compound, symmetry, system, expt., method, remark, result
Ag₆O₆Te, No. 148, -, -, SevenNet-0 (machine-learned potential), doubtful: it relaxed to a cell whose proportions differ from the given one's by over 8%, bulk modulus K 44 GPa
Sr2TaNO3, Immm, -, -, DFT-HSE06, -, longest Sr bond length in the first coordination shell 2.855 angstrom
AuCs₂CuTe₂, No. 12, lattice parameters set to Rb₂AuCuTe₂ values, -, DFT-HSE06, -, calculated bandgap 2.24 eV
AlAs₂Ga₂P, No. 44, (010) in-plane biaxial strain of -1%, -, DFT-PBEsol, doubtful, average electronic part of the relative permittivity 11.35; long-wavelength refractive index n_∞ averaged over polarisation directions 3.369
Al₅PSb₄, No. 82, under 3 GPa, -, CAM-B3LYP, -, calculated minimum direct band gap 4.712 eV
CuSb, No. 11, under 4 GPa, -, optB88-vdW, -, D(E) averaged from about 0.2 eV below to about 0.2 eV above E_F 0.397 states/eV per atom; avg. Fermi velocity v_F 9.837 10⁵ m/s
Au₂V, No. 191, -, -, RPA@r2SCAN, not the ground state; doubtful: it includes the strain energy of another functional's geometry, formation enthalpy 0.07 eV per atom
Ag₄Cu, No. 71, -, -, optB86b-vdW, doubtful: it includes the strain energy of another functional's geometry, formation enthalpy 0.06 eV per atom
AlB4P3As2, R3m, -, -, SCAN, -, average volume per atom 14.0 A^3/atom
CdFe₂Ti, No. 123, -, -, DFT-PBEsol, doubtful, density ρ 8.341 g/cc; average nearest-neighbor distance ⟨d_NN⟩ 2.613 angstrom; unit-cell edge length a 4.043 angstrom; c 3.313 angstrom; ⟨d⟩ from the Cd site to its 8 NNs 2.613 angstrom
Cl₂F₃ISi, No. 64, under 0.5 GPa, -, r2SCANh, -, calculated minimum direct band gap 3.224 eV
CdSe₃Te₂Zn₄, No. 8, -, -, BEEF-vdW, -, formation enthalpy -0.58 eV per atom
TiAgZn2, Fm-3m, -, -, DFT-r2SCAN, -, calculated bandgap 0.00 eV
In₅LaMn, No. 123, (100) in-plane biaxial strain of -0.5%, -, rMS-RPBEl, -, D(E) averaged from about 0.2 eV below to about 0.2 eV above E_F 0.540 states/eV per atom; degree of spin polarisation around E_F -17.88 %; maximum site-projected spin moment 3.345 μ_B
NiAs-type NiS, -, (0001) in-plane biaxial strain of -2.25%, -, DFT-r2SCAN, -, D(E) averaged from about 0.2 eV below to about 0.2 eV above E_F 0.630 states/eV per atom; energy relative to the unstrained structure 10.16 meV atom⁻¹; average in-plane stress (σ_xx + σ_yy)/2 (tensile > 0) -5.423 GPa
AuCu₃S₂, No. 155, +1.5% strain applied along the [0001] axis, -, DFT-r2SCAN, -, reciprocal of the direction-averaged inverse hole effective mass 1.516 m_e; energy relative to the unstrained structure 0.563 meV atom⁻¹; uniaxial stress σ (positive in tension) 0.725 GPa
AuBa₅Zn₄, No. 123, -0.75% strain applied along the [100] axis, -, DFT-HSE06, -, calculated bandgap 0.00 eV
AlCu₅NiRu, No. 25, -, -, DFT-PBEsol, -, average volume per atom 11.8 A^3/atom
CoTa₆W₅, No. 71, -, -, r2SCAN+rVV10, -, formation enthalpy -0.07 eV per atom
CoGaNiRu, No. 216, -, -, MACE-MPA-0 (machine-learned potential), -, bulk modulus K 195 GPa
C₇H₈N₄S, No. 4, under 2 GPa, "C7H8N4S (P21) at ambient pressure: volume 10.49 Å³/atom (296 K, diffraction)", HSE06+D3, -, average volume per atom 8.8 A^3/atom
Nb₂O₈TiW, No. 8, -, -, DFT-r2SCAN, -, calculated bandgap 0.00 eV
As₄Ga₇PSb₂, No. 160, lattice parameters set to In₇PAs₄Sb₂ values, -, PET-MAD-S 1.6 (machine-learned potential), -, elastic constant C44 27.44 GPa; Poisson's ratio (Voigt–Reuss–Hill average) 0.073; longitudinal wave speed c_L in a polycrystal 3.811 km s⁻¹; S-wave velocity of the polycrystalline material 2.587 km s⁻¹; Debye temperature from elastic wave velocities 271.0 K
Cr₄S₈Sn, No. 216, AFM ↑↑↓↓, -, DFT-HSE06, -, maximum site-projected spin moment 2.911 μ_B